First-principles data

formula & space group & case & observed & method & remark & result \\
\hline
Cu4Ga3AlO8 & P2/m & In substituting for Ga (site 2 of 3), 1 in 6 & - & r2SCAN & - & computed largest eigenvalue gap in the neighborhood of the Fermi level 1.421 eV; computed ε(lowest unoccupied) − ε(highest occupied) 1.421 eV \\
RhNi3 & I4/mmm & (100) surface, 7.1 Å film & - & optB86b-vdW & doubtful: it includes the strain energy of another functional's geometry & surface formation energy 2.62 J/m2 \\
ordered Mg₀.₂₅Cd₀.₇₅Te & I-42m & neutral V_Te, 32-atom cell & - & r2SCAN & - & computed largest eigenvalue gap in the neighborhood of the Fermi level 1.228 eV; computed ε(lowest unoccupied) − ε(highest occupied) 1.228 eV \\
HfCoSi2 & Cmcm & (001) surface, 13.6 Å film & - & GAM & - & work function 4.36 eV \\
Nb8V2Mo & C2/m & (110) surface, 8.7 Å film & - & HSE03 & doubtful: it includes the strain energy of another functional's geometry & surface formation energy 2.57 J/m2 \\
ZnAu₂At₄ & P-42m & - & - & PBE0 & - & computed largest eigenvalue gap in the neighborhood of the Fermi level 1.724 eV; computed ε(lowest unoccupied) − ε(highest occupied) 1.724 eV \\
CuCa₂SrBa & P2/m & Lu_Ba, 1 in 6 & - & PET-OMat-S (machine-learned potential) & - & ΔE_sub 1.10 eV \\
Rh₅MoV₄ & P4/mmm & Nb_V (site 2 of 2), 25% Nb & - & r2SCAN & - & D(E) averaged from about 0.4 eV below to about 0.4 eV above EF 0.925 states/eV per atom \\
Cu₄RuY₅ & P4/mmm & - & - & HSE06 & - & computed bandgap 0.00 eV \\
Ga2Al5P7 & Imm2 & neutral Al vacancy (site 3 of 3), 28-atom cell, from the pure elements & - & LDA & doubtful: it includes the strain energy of another functional's geometry & formation enthalpy 5.28 eV \\
SrMg2Pt & R3m & (11-20) surface, 11.5 Å film & - & PBEsol & - & surface formation energy 0.76 J/m2 \\
hexagonal Sb₂Te & - & Ti_Sb (site 2 of 3), 1 in 24 & - & rev-vdW-DF2 & - & D(E) averaged from about 0.4 eV below to about 0.4 eV above EF 0.313 states/eV per atom; near-EF spin polarization 24.63 %; total magnetization of the cell 0.899 Bohr magnetons; maximum spin magnetic moment on a single atom 0.786 Bohr magnetons \\
(10-10) Co₅W surface & P-62m & 15.1 Å film & - & PBEsol+DMFT & - & computed bandgap 0.00 eV \\
(010) PdSrBa₂ surface & Immm & 9.1 Å film & - & PBEsol & - & work function 2.35 eV \\
AgGaS₂ (AGS) & Pna2₁ & Se_S (site 2 of 2), 1 in 16 & AgGaS2 (Pna21): band gap 2.7 eV (nanostructure, 295 K, optical absorption) & HSE06 & - & computed largest eigenvalue gap in the neighborhood of the Fermi level 2.306 eV; computed ε(lowest unoccupied) − ε(highest occupied) 2.306 eV \\
Pt₃Nb₂ & C2/m & Au_Pt (next to 8 Nb and 4 Pt), 1 in 21 & - & HISS & - & D(E) averaged from about 0.4 eV below to about 0.4 eV above EF 0.436 states/eV per atom \\
(11-20) ZrTi₂CrN₄ surface & R3m & 4.6 Å film & - & PBEsol & - & surface formation energy 2.83 J/m2 \\
(100) Zn₂MgO₃ surface & Pmn2₁ & 9.7 Å film & - & HSE06 & - & mean NN distance 1.925 Å; film thickness t from the outermost nuclear positions 8.058 Å; shortest interatomic distance d_min 1.849 Å \\
Ag₃PS₄ (silver tetrathiophosphate) & Pmn2₁ & Co_P, 1 in 4 & undoped Ag3PS4 (Pmn21): band gap 2.43 eV (powder, diffuse reflectance) & HSE06 & doubtful & computed largest eigenvalue gap in the neighborhood of the Fermi level 1.004 eV \\
GaInO₃ II & - & Ir_In, 1 in 8 & undoped GaInO3 (β-Ga2O3 type, C2/m): band gap 3.3 eV (approximate) & DD-r²SCANH & doubtful & computed largest eigenvalue gap in the neighborhood of the Fermi level 2.634 eV \\
Zn₄IrY & F-43m & neutral Zn_Ir, 24-atom cell, from the pure elements & - & HSE06 & doubtful: it includes the strain energy of another functional's geometry & formation enthalpy 3.20 eV \\
Hf2IrSi2 & P4/mbm & (100) surface, 6.2 Å film & - & LDA & - & D(E) averaged from about 0.2 eV below to about 0.2 eV above EF 0.638 states/eV per atom \\
Pd₇Sc₃ & P-1 & Co_Pd (site 4 of 4), 1 in 21 & - & PBEsol & - & D(E) averaged from about 0.4 eV below to about 0.4 eV above EF 0.453 states/eV per atom; near-EF spin polarization -23.16 %; total magnetization of the cell 1.067 Bohr magnetons; maximum spin magnetic moment on a single atom 1.106 Bohr magnetons \\
RuWTi₂ & P4/mmm & neutral Ru_W, 32-atom cell, from the pure elements & - & HSE06 & doubtful: it includes the strain energy of another functional's geometry & formation enthalpy -2.06 eV \\